{"compound": "La2BeCO", "space_group": "I4mm", "method": "r2SCAN+rVV10", "calculated electronic band gap [eV]": 0.00}
{"compound": "Bi2WO6", "space_group": "Aea2", "method": "DD-r2SCANH with spin-orbit coupling", "calculated electronic band gap [eV]": 3.69}
{"compound": "V2TcRu", "space_group": "Fm-3m", "method": "GGA-PBEsol", "calculated electronic band gap [eV]": 0.00}
{"compound": "Fe2Se3", "space_group": "Cc", "method": "HSE", "calculated electronic band gap [eV]": 1.60}
{"compound": "CsIBr2", "space_group": "R-3m", "method": "HSE", "calculated electronic band gap [eV]": 2.72}
{"compound": "CsHgSiTe3", "space_group": "C2/m", "method": "r2SCAN+rVV10", "calculated electronic band gap [eV]": 1.08}
{"compound": "K2Ta4O11", "space_group": "R-3c", "method": "r²SCAN", "calculated electronic band gap [eV]": 3.87}
{"compound": "GaAlO3", "space_group": "R32", "measured": "GaAlO3 (alloy, R-3c): band gap 6.45 eV (film, XPS energy-loss onset)", "method": "HSE", "calculated electronic band gap [eV]": 6.06}
{"compound": "ScGa3O3N2", "space_group": "P63/mmc", "method": "HSE", "calculated electronic band gap [eV]": 3.85}
{"compound": "CsKMo2S6", "space_group": "P1", "method": "HSE", "calculated electronic band gap [eV]": 2.20}
{"compound": "TaNbSn", "space_group": "Pnma", "method": "r²SCAN", "calculated electronic band gap [eV]": 0.00}
{"compound": "SrI2", "space_group": "Pnma", "method": "r2SCAN+rVV10", "calculated electronic band gap [eV]": 4.13}
{"compound": "AgHg2AsO4", "space_group": "Pbam", "method": "r²SCAN", "calculated electronic band gap [eV]": 1.20}
{"compound": "La2SeF4", "space_group": "R-3m", "method": "DD-r2SCANH with spin-orbit coupling", "calculated electronic band gap [eV]": 5.11}
{"compound": "KZn2(BO3)Br2", "space_group": "R32", "measured": "optical gap 5.93 eV (UV absorption)", "method": "r²SCAN", "calculated electronic band gap [eV]": 4.30}
{"compound": "K6CaTeSe3", "space_group": "P63mc", "method": "r2SCAN+rVV10", "calculated electronic band gap [eV]": 2.57}